First-principles data

[LDA (VWN)] iron palladium (R-3m): net magnetic moment = 1.60 μB/atom; vs lab value: Fe0.5Pd0.5 (alloy, Fm-3m): saturation moment per atom = 1.604 μB
[WC] fcc platinum: density of states within about 0.2 eV of the Fermi level = 1.816 states/eV per atom, mean Fermi velocity = 4.212 10⁵ m/s, shear modulus (Hill average) = 55.98 GPa, Young's modulus (Hill average) = 157.3 GPa, elastic constant C11 = 326.5 GPa, elastic constant C12 = 252.4 GPa; vs lab value: shear modulus = 64 GPa (approximate, sample dependent), Young's modulus = 168 GPa (isotropic), C11 = 346.7 GPa (fcc, 298 K), C12 = 251 GPa (fcc)
[TPSS] Ru2PAs (Pmc21), +2.25% shear strain between [010] and [001]: density of states within about 0.2 eV of the Fermi level = 0.533 states/eV per atom
[DFT (PBEsol)] HfNbCSi (R3m) (remark: doubtful: it includes the strain energy of another functional's geometry): formation energy = -0.61 eV/atom
[DFT (PBE)] ordered Zr0.5Ti0.5Ge (Pmma), [010], [001] shear strain component = +3%: calculated band gap = 0.00 eV
[GFN1-xTB (tight binding)] Al4P2AsSb (R3m): shear modulus (Hill average) = 16.46 GPa, Young's modulus (Hill average) = 45.76 GPa, elastic constant C11 = 108.4 GPa, elastic constant C12 = 60.28 GPa, elastic constant C13 = 40.02 GPa, elastic constant C33 = 127.9 GPa
[MACE-MPA-0 (machine-learned potential)] V4Al2CO (P-3m1): bulk modulus = 184 GPa
[PET-OMat-S (machine-learned potential)] Hf3W3Ga2 (R32): elastic constant C44 = 68.53 GPa
[r2SCAN+D3(BJ)] HfSn3S8 (P-4m2), under an applied pressure of 1.5 GPa: volume = 21.8 Å³/atom
[MACE-MPA-0+D3(BJ) (machine-learned potential)] orthorhombic yttrium orthochromite, +2% biaxial strain in (100), no Poisson relaxation (remark: not the ground state): energy relative to the unstrained cell = 11.50 meV/atom, mean in-plane stress, positive in tension = 7.797 GPa
[PBE+D3(BJ)] Hf2ZrTaSe8 (P2/m) (remark: doubtful): density of states within about 0.4 eV of the Fermi level = 0.272 states/eV per atom
[SevenNet-l3i5 (machine-learned potential)] ordered Mg0.5Cd0.5S (P3m1): volume = 24.7 Å³/atom